indium gallium arsenide (InGa$_{2}$As$_{3}$) (C222$_{1}$, orthorhombic); DFT (PBEsol) (remark: without LO-TO splitting); top zone-centre optical mode: 258 cm-1
Rb2PdS2 (Immm), -0.5% uniaxial strain along [100]; r2SCAN meta-GGA (remark: without LO-TO splitting); top zone-centre optical mode: 317 cm-1
silver copper indium selenide (AgCuIn$_{2}$Se$_{4}$) (I$\bar{4}$2m, tetragonal); DFT (PBEsol); C$_{44}$: 25.76 GPa; Hill-averaged Poisson ratio: 0.360; polycrystalline longitudinal elastic wave velocity v$_{l}$: 3.783 km s⁻¹; aggregate shear-wave velocity V$_{S}$: 1.769 km s⁻¹; Θ$_{D}$ (elastic): 201.2 K
magnesium oxide (MgO) (P4$_{2}$/mnm, tetragonal); PET-OMAD-S (machine-learned potential); mean atomic volume: 12.5 Å³/atom; vs observed: MgO (Fm-3m): volume 9.34 Å³/atom (diffraction)
lutetium aluminum gallium nitride (Lu$_{6}$AlGaN$_{2}$) (Fm$\bar{3}$m, cubic); rMS-RPBEl (remark: doubtful: the cell isn't fully relaxed); average DOS within approximately ±0.2 eV of the Fermi level: 0.381 states/eV per atom
indium aluminum gallium sulfide (In$_{2}$AlGaS$_{4}$) (C2, monoclinic); DFT (PBEsol) (remark: doubtful); ⟨ε$_{∞}$⟩: 9.914; n$_{avg}$ (long-wavelength limit, mean over directions): 3.149
aluminum niobium oxide (AlNbO$_{4}$) (Cmmm, orthorhombic), under uniaxial strain of +3% in the [100] direction; HSE06 hybrid DFT; a-axis lattice constant: 6.547 Å; unit cell dimension b: 6.489 Å; c lattice constant: 2.963 Å; mass density: 4.851 g cm⁻³; average nearest-neighbor distance: 1.953 Å; shortest Nb–neighbor distance in the first coordination shell: 1.969 Å
cubic Mn$_{3}$Ga (Fm$\bar{3}$m, cubic); HSE06 hybrid DFT; net magnetization: 1.01 μB per atom; vs observed: Mn3Ga (cubic D0_3, Fm-3m): saturation moment per atom 0.133 μB (film, 300 K, on V-buffered MgO, possible atomic disorder)
KLi$_{2}$SbS$_{4}$ (I$\bar{4}$2m, tetragonal), +4.5% [110]/[001] shear strain; HISS; calculated E$_{g}$: 3.76 eV
BaYS2F (P4/mmm); r2SCAN meta-GGA; formation energy per atom: -2.99 eV atom⁻¹
Cs2Rb2NaAg3S4 (Fmm2); r2SCAN meta-GGA (remark: without LO-TO splitting); top zone-centre optical mode: 232 cm-1
beryllium cadmium zinc sulfide (BeCdZn$_{2}$S$_{4}$) (R3m, rhombohedral), +3% equibiaxial strain in (0001), other strain components zero; DSH; calculated E$_{g}$: 3.40 eV
BaSrPdMg intermetallic (R3m, rhombohedral); DFT (PBEsol); formation energy per atom: -0.32 eV atom⁻¹
strontium nickel germanide (SrNiGe$_{2}$) (R$\bar{3}$m, rhombohedral); r2SCAN meta-GGA; phonon-induced electrical resistivity parallel to the basal plane at 300 K: 14.94 μΩ cm; ρ$_{c}$ (phonon-limited, 300 K): 31.80 μΩ cm; electron-phonon coupling parameter: 0.322; electronic MFP λ$_{e}$ (T = 300 K): 9.935 nm
BeZn$_{3}$S$_{2}$Se$_{2}$ (Cmm2, orthorhombic), biaxial ε$_{∥}$ = +0.5%, (001) plane; r2SCAN meta-GGA; E$_{strain}$: 0.315 meV atom⁻¹; ⟨σ$_{∥}$⟩ (tension positive): 0.509 GPa
CuInSn intermetallic (R$\bar{3}$m, rhombohedral); r2SCAN meta-GGA; bulk resistivity at room temperature: 8.4 μΩ cm